Benchmark for LiAgV2O4F4 (P2/c)

Volume: calculated: HSE06+D3 11.33 Å³/atom; r2SCAN 11.41 Å³/atom; r2SCAN+rVV10 11.17 Å³/atom | expt.: 11.51 Å³/atom (100 K, diffraction)